Simulation summary

formula; symmetry; case; expt.; theory; result
Ti2ZrSiGe5; #5; -; -; hybrid DFT (HSE06); computed energy band gap 0.00 eV
gallium(III) sulfide (Ga2S3); #109; +2% axial strain in the [001] direction; unstrained Ga2S3 (Cc): volume = 21.34 Å³/atom (294 K, diffraction); DFT (PBEsol); volume 24.7 A^3/atom
Cd3GeS3Te; #38; (001)-plane biaxial strain: -4.5%, cell clamped out of plane; -; DFT (r2SCAN); "harmonic average of the effective mass of holes over crystal directions 0.488 m_e; avg. in-plane stress (+ = tension) -5.695 GPa"
SnZrO3 (tin zirconium oxide); #99; +0.5% axial strain in the [110] direction; -; DFT (LDA); computed direct gap Eg,dir 2.092 eV